Calculated properties

Calculations on kesterite-type copper cadmium tin sulfide with HSE yield a theoretical Eg of 1.07 eV. Experiment gives Cu2CdSnS4 (I-42m) a band gap of 1.38 eV.
With HSE, we obtain for alpha-OsP4 (space group P21/c) a theoretical Eg of 1.27 eV. When OsP4 (P21/c) is measured, the band gap is 0.4 eV (r, CdP4 type, powder, 300 to 500 K, thermal gap, twice the resistivity activation energy, resistivity vs temperature).
Calculations on CrNbO4 (space group I41md) with HSE yield a theoretical Eg of 3.63 eV. Experimentally, CrNbO4 (alloy, P42/mnm) has a band gap of 2.39 eV (UV-vis diffuse reflectance).
Calculations on Re₂Ti (space group I4/mmm, No. 139) with r²SCAN yield a theoretical Eg of 0.00 eV.